With r²SCAN+D3(BJ), we obtain for Hf2VS6 [R-3] (under 2 GPa) a lattice parameter a of 6.040 Å, a lattice parameter c of 16.72 Å, a calculated density of 5.659 g/cc and a nearest-neighbor distance averaged over all atoms of 2.422 Å.
With HSE06+D3, we obtain for CSe2 (carbon diselenide) [Cmce] a lattice parameter a of 6.991 Å, a unit-cell edge length b of 5.970 Å, a lattice parameter c of 9.473 Å, a calculated density of 2.855 g/cc and a nearest-neighbor distance averaged over all atoms of 1.688 Å.
Measurements on SrIr2B2 (Fddd) find a = 10.723 Å (on the paper's own axes). With DFT (r2SCAN), we obtain for SrIr2B2 [Fddd] a lattice parameter a of 6.067 Å, a unit-cell edge length b of 9.436 Å, a lattice parameter c of 10.74 Å, a calculated density of 10.66 g/cc and a nearest-neighbor distance averaged over all atoms of 2.304 Å.
In experiments on VS (Pnma), a = 5.854, b = 3.31, c = 5.825 Å (diffraction, on the paper's own axes). In experiments on unstrained VS (phase not stated), the density is 4.89 g/cm³ (specific gravity). With DFT (r2SCAN), we obtain for MnP-type vanadium(II) sulfide (biaxially strained by -2.4% in the (010) plane) a lattice parameter a of 5.710 Å, a unit-cell edge length b of 3.283 Å, a lattice parameter c of 5.622 Å, a calculated density of 5.231 g/cc, a nearest-neighbor distance averaged over all atoms of 2.299 Å and a minimum first-shell distance around S of 2.299 Å.